DFT results

r2SCANh predicts that pyrite-type zinc diselenide has a volume of 21 Å³ per atom. As measured, GaTa4Se8 (F-43m) has a volume of 21.37 Å³/atom (293 K, diffraction). r²SCAN predicts that lacunar spinel GaTa4Se8 has a volume of 22 Å³ per atom. r2SCAN+rVV10 predicts that Cu1 In2 Na1 Te4 in I-4, #82 has a volume of 33 Å³ per atom. r²SCAN predicts that Cu1 Na2 Se4 Ta1 in C2/c, #15 has a volume of 27 Å³ per atom. When CdGeO3 (C2/c) is measured, the volume is 12.98 Å³/atom (diffraction). r²SCAN predicts that CdGeO3 (cadmium metagermanate) in C2/c, #15 has a volume of 13 Å³ per atom. HSE06+D3 predicts that Cu1 Ga1 Mg2 Se4 in I-42m, #121 has a volume of 23 Å³ per atom. As measured, Y2Mo3O12 (Pba2) has a volume of 16.54 Å³/atom (293 K, diffraction). r²SCAN gives Y2Mo3O12 in Pba2 a volume of 17 Å³ per atom. r²SCAN gives Cd1 Ge1 Rb2 Te4 in I-42m, #121 a volume of 36 Å³ per atom. r²SCAN predicts that NdPt3Al2 in P6/mmm has a volume of 18 Å³ per atom. Experiment gives Ta5As4 (I4/m) a volume of 18.29 Å³/atom (diffraction). r2SCAN+rVV10 predicts that Ta5As4 in I4/m has a volume of 18 Å³ per atom. r²SCAN gives N30 O12 P1 Zr30 in P1, #1 (spin-unpolarized) a volume of 12 Å³ per atom. Experimentally, ZnO (P63mc) has a volume of 11.90 Å³/atom (293 K, diffraction). r²SCAN predicts that wurtzite ZnO in P63mc (no spin) has a volume of 12 Å³ per atom. In the lab, Ga2 Zr1 (Cmmm) shows a volume of 17.69 Å³/atom (diffraction). r²SCAN predicts that Ga2 Zr1 in Cmmm, #65 has a volume of 18 Å³ per atom. revTPSS gives Co1 Pd1 Si1 in P4/nmm, #129 a volume of 12 Å³ per atom. Experiment gives Ni2 Sc3 Si3 (Cmcm) a volume of 15.80 Å³/atom (diffraction). r2SCAN+rVV10 gives Ni2 Sc3 Si3 in Cmcm, #63 a volume of 15 Å³ per atom. r²SCAN gives Ag1 Ga1 S3 Zn1 in C222_1, #20 a volume of 21 Å³ per atom. r2SCAN+rVV10 predicts that Al1 Cu1 P2 S6 in R3, #146 has a volume of 20 Å³ per atom. B3LYP gives Ba7 Ni1 O32 W8 in P1, #1 a volume of 17 Å³ per atom. r2SCAN0 gives Ni1 O16 Sr1 Zr7 in P1, #1 a volume of 12 Å³ per atom. r²SCAN gives Au1 Ba1 La1 S3 in Cmcm, #63 a volume of 26 Å³ per atom. r²SCAN gives OsGe32Si31 in P-43m a volume of 21 Å³ per atom. In the lab, Cd(C5H3O2N2)(N3) (P21/c) shows a volume of 11.88 Å³/atom (293 K, diffraction). r²SCAN predicts that Cd(C5H3O2N2)(N3) in P21/c has a volume of 14 Å³ per atom. r²SCAN gives Dy1 Ga2 Ni1 in Cmcm, #63 a volume of 17 Å³ per atom. As measured, Ca3Al2O6 (Pm-3m) has a volume of 13.43 Å³/atom (diffraction). r²SCAN gives Ca3Al2O6 (C3A) in R-3m, #166 a volume of 14 Å³ per atom.